First-principles data

Q: What does r2SCAN give for Cu3CaO4 (Pm-3n)?
A: The volume per atom is 10.7 A^3/atom.

Task: estimate the r2SCAN result for AlBiO3 (Pmc21).
Answer: volume per atom 11.9 A^3/atom

Q: What does r2SCAN give for OsRe2MoZr2 (Cmcm)?
A: The volume per atom is 17.5 A^3/atom.

Task: estimate the r2SCAN result for Zr11Y2C12 (P-3).
Answer: volume per atom 14.1 A^3/atom

Q: What does r2SCAN give for Y2TeO6 (P212121)?
A: The volume per atom is 13.2 A^3/atom.
In experiments on it, the volume is 13.08 Å³/atom (293 K, diffraction).

Q: What does HSE06 give for La4W6O23Te (P1)?
A: The volume per atom is 15.8 A^3/atom.

Task: estimate the r²SCAN+D4 result for Ta2VO15As3 (Cc).
Answer: volume per atom 12.9 A^3/atom

Task: estimate the PBEsol result for Zr5Bi2O13 (P21/c).
Answer: volume per atom 12.9 A^3/atom

Q: What does r2SCAN give for AlInPd2 (P63/mmc)?
A: The volume per atom is 16.9 A^3/atom.

Task: estimate the r2SCAN result for Al8GaCu3O15 (Cm).
Answer: volume per atom 9.7 A^3/atom

Q: What does r2SCAN give for Ga5ZnIr6 (Immm)?
A: The volume per atom is 13.7 A^3/atom.

Task: estimate the r2SCAN result for Hf7Ge15O48BAs (P1) (non-spin-polarized).
Answer: volume per atom 13.7 A^3/atom

Task: estimate the LDA result for MoGeSi (Pnma).
Answer: volume per atom 13.8 A^3/atom

Q: What does r2SCAN give for V3ON3 (I-4) (non-spin-polarized)?
A: The volume per atom is 9.5 A^3/atom.

Task: estimate the r2SCAN result for AlBeZnLiS4 (Pc).
Answer: volume per atom 18.2 A^3/atom

Task: estimate the r2SCAN result for Th2Ga2O7 (Fd-3m).
Answer: volume per atom 12.7 A^3/atom